Computed values

With DFT (PBEsol), we obtain for AuO8RbSe2 [P-1] a total (electronic + ionic) dielectric constant of 7.6.

Calculations on CGe3Si [Imm2] with DFT (LDA) yield an enthalpy of formation of 0.46 eV/atom.

With DFT (r2SCAN), we obtain for GeHf2Sb2Si [P-4m2] (keeping the GeNb2SiSb2 lattice) a ρ(300 K) of 16.0 μΩ cm.

Calculations on TaVW2 [Imm2] with PBEsol+DMFT yield a largest local d moment surviving at long times in the paramagnet of 0.220 μ_B, a largest instantaneous d-electron local moment of 1.819 μ_B and a ratio of the quasiparticle effective mass to the band mass of 1.111.

With DFT (LDA), we obtain for Mg2Zn3STe4 [R3m] a calculated direct band gap of 0.520 eV.

Calculations on Li4Sr3SnGeN6 [Cm] with SevenNet-0 (machine-learned potential) yield a bulk modulus B_0 of 70 GPa.

With optB88-vdW, we obtain for SiTa [I4_1/amd] a density of electronic states g(E) within roughly 0.2 eV on either side of the Fermi level of 0.674 states/eV per atom and an average Fermi velocity of 4.865 10⁵ m/s.

Calculations on Cl5Cs2NbO [I4mm] with TM yield an enthalpy of formation of -2.01 eV/atom.

Calculations on Ba2CoGa [R3m] (+0.5% [11-20] uniaxial strain) with DFT (PBEsol) yield a density of electronic states g(E) within roughly 0.2 eV on either side of the Fermi level of 1.167 states/eV per atom, a strain-induced change in total energy of 0.019 meV per atom and a uniaxial stress (tension positive) of 0.044 GPa.

Calculations on Mg2SeTe [R-3m] with PET-OMat-S (machine-learned potential) yield an enthalpy of formation of -1.00 eV/atom.

Calculations on SSc2Si [R-3m] with DFT (LDA) yield a density of electronic states g(E) within roughly 0.2 eV on either side of the Fermi level of 0.334 states/eV per atom and an average Fermi velocity of 4.159 10⁵ m/s.

Calculations on LiPPb [P4/nmm] with DFT (PBEsol) yield a bulk modulus B_0 of 52 GPa.

With DFT (r2SCAN), we obtain for Ta8In [I4/mmm] (on the lattice of Ta8Al) (remark: without LO-TO splitting) a highest optical phonon frequency at Γ of 193 cm^-1.

With hybrid DFT (HSE06), we obtain for Cd4Hg2S3Se2Te [C2] a calculated band gap of 1.08 eV.

Calculations on CuInNbNi [F-43m] with DFT (PBEsol) yield a C44 of 86.81 GPa, a ν_VRH of 0.359, a speed of sound (longitudinal, polycrystalline) of 5.095 km/s, a polycrystalline shear wave velocity of 2.392 km/s and a Debye temperature from elastic constants of 327.8 K.

Calculations on Al4As2InSb3 [Cm] (+1% [010] uniaxial strain) with hybrid DFT (HSE06) yield a unit cell dimension a of 14.10 Å, a lattice parameter b of 4.316 Å, a cell length c of 10.46 Å, a mass density of 4.428 g/cc, a mean NN distance of 2.570 Å and a minimum first-shell coordination distance d_min of In of 2.773 Å.

With DFT (PBEsol), we obtain for Ba2Se6TiZr [Fm-3m] a bulk modulus B_0 of 66 GPa.

Calculations on Cs2Cd2SSe2 [C2/m] (-1% biaxial strain in the (100) plane) with hybrid DFT (HSE06) yield a calculated band gap of 2.33 eV.

Calculations on Br2ClInMg [P4/mmm] with HSE06+BSE yield an index of refraction at 589 nm (excitons included) of 2.427.

Calculations on Rh3PtAl4 [P4/mmm] with LAK yield an enthalpy of formation of -1.07 eV/atom.

Calculations on HfLi2N2 [P-3m1] with PBEsol on HSE06 bands + spin-orbit coupling yield an orientation-averaged electron mobility at room temperature of 43.49 cm2/V·s, a μ_e,ab (300 K) of 58.88 cm2/V·s, an electron mobility μ_e in the c direction at room temperature of 12.70 cm2/V·s, a 300 K hole mobility μ_p, avg. over crystal directions of 96.24 cm2/V·s, a basal-plane μ_p at room temperature of 128.0 cm2/V·s and a hole mobility μ_h along [001] at room temperature of 32.71 cm2/V·s.

With DFT (PBEsol), we obtain for AgCs3K2Sb2 [R-3m] (-3% biaxial strain parallel to (0001)) a strain-induced change in total energy of 9.690 meV per atom and a ⟨σ_∥⟩ (tension positive) of -1.374 GPa.

Calculations on LiNa2Nb3O6 [Cm] with MACE-MPA-0 (machine-learned potential) yield a polycrystalline shear modulus in the Voigt-Reuss-Hill approximation of 63.32 GPa, a polycrystalline Young's modulus (Hill) of 162.1 GPa, a Γ-point frequency of the computational cell's topmost phonon branch of 546.2 cm^-1, a mixing enthalpy with respect to R3m LiNbO2 and R3m NaNbO2 of 19.46 meV per atom, a ν_VRH of 0.280 and a speed of sound (longitudinal, polycrystalline) of 6.245 km/s.

Calculations on TaNO [C2/m] (+2.4% biaxial strain in the (100) plane) with r2SCAN+SOC yield a V/N of 13.7 Å^3/atom. In experiments on unstrained TaNO (C2/m), the volume is 13.51 Å³/atom (diffraction).

Calculations on La3ZnCd [Cmcm] with DFT (r2SCAN) yield a density of electronic states g(E) within roughly 0.4 eV on either side of the Fermi level of 1.069 states/eV per atom, a Γ-point frequency of the computational cell's topmost phonon branch of 128.9 cm^-1 and a mixing enthalpy with respect to I4/mmm La3Zn2 and I4/mmm La3Cd2 of 18.09 meV per atom.

With MACE-MPA-0 (machine-learned potential), we obtain for Al6Pt5Ru [C2/m] an enthalpy of formation of -0.94 eV/atom.

With DFT (PBEsol), we obtain for Ag3BiS4 [I-42m] (remark: without LO-TO splitting) a highest optical phonon frequency at Γ of 261 cm^-1.

With evGW0@r2SCAN, we obtain for FHOZn [Pmn2_1] a calculated band gap of 6.15 eV. In experiments on FHOZn (Pna21), the optical gap is 3.25 eV (298 K, indirect transition assumed, UV-Vis Tauc plot).

Calculations on MgScCu2 [Fm-3m] with hybrid DFT (HSE06) yield a bulk modulus B_0 of 78 GPa.

With vdW-DF2, we obtain for In2Ir [C2/m] a density of electronic states g(E) within roughly 0.2 eV on either side of the Fermi level of 0.531 states/eV per atom.

Calculations on strontium orthosilicate [Fddd] with r2SCAN+D4 yield a calculated band gap of 4.69 eV.

Calculations on Z-phase CrNNb (+4.5% [100]/[001] shear strain) with LAK yield a calculated band gap of 0.00 eV.